SCAN gives B7 In1 P8 (Pmm2, No. 25) (remark: doubtful: it includes the strain energy of another functional's geometry) a formation enthalpy of 0.23 eV per atom.
DFT-PBEsol gives Ga6NSb5 (Cm) a formation enthalpy of 0.00 eV per atom.
LAK predicts that ordered Al₂Hf₀.₅Ti₀.₅O₅ (Amm2, No. 38) (remark: doubtful: it includes the strain energy of another functional's geometry) has a formation enthalpy of -3.41 eV per atom.
SevenNet-l3i5 (machine-learned potential) gives Ca1 O6 Sc2 Zr1 (R32, No. 155) a formation enthalpy of -3.23 eV per atom.
SevenNet-l3i5 (machine-learned potential) predicts that Ag1 Cl2 Cu1 (P4/mmm, No. 123) has a formation enthalpy of -0.28 eV per atom.
PET-OMat-S (machine-learned potential) gives In2 Ni3 Sn2 (C2/m, No. 12) a formation enthalpy of -0.20 eV per atom.
DFT-PBE gives Ti5V2C2N5 (R3m) a formation enthalpy of -1.33 eV per atom.
DFT-PBE gives MgZnGe2O6 (R3) (remark: doubtful: it includes the strain energy of another functional's geometry) a formation enthalpy of -1.83 eV per atom.
DFT-PBE predicts that Cu2 Mg1 O5 Zn2 (R3m, No. 160) has a formation enthalpy of -1.24 eV per atom.
DFT-PBE gives SrZrC4 (C2/m) a formation enthalpy of -0.04 eV per atom.
DFT-PBE gives Co4 Ni1 Si8 V9 (Immm, No. 71) a formation enthalpy of -0.51 eV per atom.
DFT-PBE gives Co1 Cu1 Ni1 (P3m1, No. 156) a formation enthalpy of 0.06 eV per atom.
DFT-PBEsol predicts that MnP-type CrP has a formation enthalpy of -0.65 eV per atom. Measurements on it find a formation enthalpy of -124.2 kJ/mol, or -0.6434 eV/atom (298.15 K, chemical vapour transport equilibria).
DFT-PBE predicts that C3 Nb2 Ta1 (P3̄m1, No. 164) (remark: doubtful: it includes the strain energy of another functional's geometry) has a formation enthalpy of -0.63 eV per atom.
DFT-PBEsol predicts that Al2 Ba1 O6 Sn1 (P4/mmm, No. 123) has a formation enthalpy of -2.35 eV per atom.
SevenNet-l3i5 (machine-learned potential) gives Cs2 N2 O1 Zn3 (P6/mmm, No. 191) a formation enthalpy of -0.01 eV per atom.
DFT (r2SCAN) gives ordered InP₀.₅Sb₀.₅ (P4̄m2, No. 115) a formation enthalpy of -0.26 eV per atom.
MACE-MPA-0 (machine-learned potential) gives CaEuTi2O6 (I-42m) a formation enthalpy of -3.29 eV per atom.
WC gives Ti2CoSi (F-43m) (remark: doubtful: it includes the strain energy of another functional's geometry) a formation enthalpy of -0.42 eV per atom.
DFT (r2SCAN) gives Al3 C3 In1 (P6̄m2, No. 187) (remark: doubtful: it includes the strain energy of another functional's geometry) a formation enthalpy of 0.19 eV per atom.
DFT (r2SCAN) predicts that Ca1 O3 V1 (Cmcm, No. 63) has a formation enthalpy of -3.01 eV per atom.
DFT (LDA) gives Al1 Co1 Cu1 (F4̄3m, No. 216) (remark: doubtful: it includes the strain energy of another functional's geometry) a formation enthalpy of 0.25 eV per atom.
SevenNet-0 (machine-learned potential) predicts that Br6 P1 Tl3 (Fm3̄m, No. 225) has a formation enthalpy of -0.64 eV per atom.
SevenNet-l3i5 (machine-learned potential) predicts that VRuSi (F-43m) has a formation enthalpy of -0.48 eV per atom.